* BaPbSn2O6 (Pmm2): GGA-PBEsol (remark: without LO-TO splitting) highest optical phonon frequency at Γ 682 1/cm
* GaSe (P-6m2): r2SCAN+D3(BJ) directionally averaged hole effective mass (harmonic mean) 0.267 mₑ [measured: hole mass 1.1 m_e (epsilon (AB stacking), in the basal plane, 85 K, ARPES)]